Task: estimate the r2SCAN result for Pb3ZnS2Se2 (R3m).
Answer: CBM effective mass 0.27 mₑ

Q: What does r2SCAN give for Nb₂TiCN₂ (I4mm)?
A: The ΔH_f is -1.24 eV per atom.

Q: What does PBEsol give for Au (Fm-3m) (-3% biaxial strain in the (111) plane)?
A: The mean density of states in a window of roughly ±0.2 eV centred on E_F is 0.279 states/eV per atom, the mean Fermi speed is 13.60 10⁵ m/s, the intraband plasma frequency ω_p (isotropic average) is 9.041 eV, the in-plane Drude plasma frequency is 9.139 eV, the c-axis unscreened plasma energy is 8.842 eV and the product of resistivity and electron mean free path, averaged over directions is 8.261 10⁻¹⁶ Ω m².
In the lab, unstrained Au (Fm-3m) shows a plasma energy of 9.1 eV (Drude plasma energy), a plasma energy of 9 eV and a plasma energy of 8.7 eV.

Task: estimate the PBEsol+D3(BJ)+U result for SnZnTeO₆ (P312) (keeping the CdSnTeO₆ lattice).
Answer: average high-frequency dielectric constant 4.367 and directionally averaged long-wavelength refractive index 2.090

Task: estimate the HSE03 result for YAl (Cmcm) (remark: doubtful: it relaxed to a cell whose proportions differ from the given one's by over 8%).
Answer: lowest optical-branch frequency at the BZ center (negative for an imaginary mode) 125.1 cm⁻¹

Task: estimate the HSE06 result for ZnCu₂I₂Cl₂ (Cmm2).
Answer: ΔH_f -0.74 eV per atom

Task: estimate the LDA result for wurtzite zinc(II) oxide ((101̄0)-plane biaxial strain: -2.4%).
Answer: volume per atom 11.3 Å³/atom
Measurements on unstrained ZnO (P63mc) find a volume of 11.90 Å³/atom (298 K, diffraction).

Task: estimate the r2SCAN result for silver mercury indium sulfide (AgHg₂InS₄) (I4̄2m) (+3% [001] uniaxial strain, lateral dimensions fixed).
Answer: energy relative to the unstrained structure 4.840 meV atom⁻¹ and axial stress under uniaxial loading (tensile positive) 2.007 GPa

Q: What does EV93 give for GaAlAg₂S₃Te (P1)?
A: The average high-frequency dielectric constant is 6.379 and the directionally averaged long-wavelength refractive index is 2.526.

Task: estimate the LDA result for CaZnP (C2/m).
Answer: theoretical VBM–CBM gap 0.63 eV

Task: estimate the PET-OMat-S (machine-learned potential) result for tantalum phosphide (Ta₃P₅) (Cmcm) (remark: without LO-TO splitting).
Answer: highest-frequency Γ mode without LO–TO splitting 446 cm⁻¹

Task: estimate the PBEsol result for Y2PdPtAu2Ag2 (C222).
Answer: ΔH_f -0.64 eV per atom

Q: What does r2SCAN give for TaTi₂Ru intermetallic (P4/mmm)?
A: The ΔH_f is -0.40 eV per atom.

Q: What does PET-MAD-S 1.6+D3(BJ) (machine-learned potential) give for Be₂PN₃ (Cmc2₁)?
A: The bulk modulus B_0 is 232 GPa.

Q: What does PBEsol+SOC give for MgZrAuPd intermetallic (F4̄3m)?
A: The single-crystal elastic constant C44 is 45.39 GPa, the VRH Poisson's ratio is 0.382, the longitudinal sound velocity v_l (polycrystalline) is 4.270 km s⁻¹, the aggregate shear-wave velocity V_S is 1.866 km s⁻¹ and the Debye temperature derived from elastic moduli is 241.2 K.

Task: estimate the r2SCAN result for Ga₇P₄As₃ (R3m).
Answer: volume per atom 21.3 Å³/atom

Q: What does r2SCAN give for Sc₄PtIr₃ intermetallic (I4/mmm)?
A: The ΔH_f is -1.17 eV per atom.

Task: estimate the PBEsol result for Mg₄AuIn intermetallic (I422).
Answer: mean density of states in a window of roughly ±0.2 eV centred on E_F 0.366 states/eV per atom, single-crystal elastic constant C11 58.37 GPa, single-crystal elastic constant C12 58.30 GPa, single-crystal elastic constant C13 45.03 GPa, single-crystal elastic constant C33 69.45 GPa and single-crystal elastic constant C44 13.18 GPa

Task: estimate the r2SCAN result for AgCNS (Pnnm).
Answer: ΔH_f 0.17 eV per atom
Experiment gives AgCNS (C2/c) a formation enthalpy of 88 kJ/mol (298 K).

Task: estimate the r2SCAN result for Ca2MnO3 (Immm).
Answer: net magnetic moment μ 0.58 Bohr magnetons per atom

Task: estimate the revTPSS result for TiPdNiAu intermetallic (I4̄m2) (remark: doubtful: it includes the strain energy of another functional's geometry).
Answer: ΔH_f -0.47 eV per atom

Task: estimate the HSE06 result for Sn₂WZrSe₆S₂ (C2/m).
Answer: volume per atom 25.8 Å³/atom

Task: estimate the r2SCAN result for TaW₃ intermetallic (P4/mmm).
Answer: electrical resistivity at 300 K 4.1 μΩ cm

Q: What does r2SCAN give for Ga₂BP₃ (Cmc2₁) (ε_[010] = +1.5%, uniaxial)?
A: The volume per atom is 17.1 Å³/atom.